First-principles data

r2SCAN run on alpha'-Sr2SiO4 finished: density = 4.56 g/cm³, energy above competing phases = 6 meV/atom, cohesive energy = 6.09 eV/atom [measured: density = 4.5 g/cm³ (orthorhombic, 298 K)]
r2SCAN+rVV10 run on tiemannite (HgSe) finished: volume = 29.0 Å³ per atom [measured: volume = 28.07 Å³/atom (diffraction)]
r2SCAN+rVV10 run on Ge1 Te3 Tl3 in No. 2 finished: energy of formation = -0.28 eV per atom
HSE06 run on Ba1 Ca2 F10 Sr2 in No. 139 finished: calculated least direct gap = 8.68 eV
r2SCAN+rVV10 run on CdCl2 in I-42d finished: energy of formation = -1.31 eV per atom [measured: CdCl2 (C19, R-3m): formation enthalpy = -391.5 kJ/mol (298.15 K)]
r2SCAN run on Na2Si2O5 in Pbcn finished: energy of formation = -2.72 eV per atom [measured: formation enthalpy = -589.22 kcal/mol, or -2.839 eV/atom (α, 298 K, form stable above 951 K)]
r2SCAN run on Zr2AlN MAX phase, (10-10) surface finished: work function = 3.65 eV
PBEsol run on O13 Ti10 in No. 12, (205) surface finished: surface energy = 1.01 J/m²
HSE06 run on columbite-type MgV2O6 in No. 60 finished: calculated band gap = 3.72 eV
r2SCAN run on Y12Ni6Cd in Im-3 finished: bulk modulus = 57 GPa
r2SCAN+U run on CuCrTeO6 in Pc finished: largest atomic moment = 1.79 μB, magnetisation = 0.12 T, lead of parallel spins over the best other order = -22 meV per magnetic atom
r2SCAN run on Bi1 Mg2 O4 in No. 17, (110) surface finished: ionization potential = 5.04 eV
HSE06, as a correction to r2SCAN run on Sr3Nb2O8 in R-3m, (01-15) surface (remark: a learned potential puts a cut that couldn't be used 0.07 J/m² lower; the crystal distorts in a learned potential) finished: electron affinity by HSE06 = 1.56 eV, ionisation energy by HSE06 at the most stable face = 7.39 eV
HSE06, with r2SCAN's spin-orbit correction run on As3 Be8 Bi1 Ge8 P12 in No. 5, light: sun, lifetime: 1, gap: HSE06, bands: semilocal finished: calculated band gap in the cell = 1.05 eV
r2SCAN run on Rb2LiAsO4 in Cmc21, (010) surface finished: surface energy = 0.21 J/m²
r2SCAN run on NaTa3O8 in Ibam, (121) surface finished: surface energy = 1.25 J/m²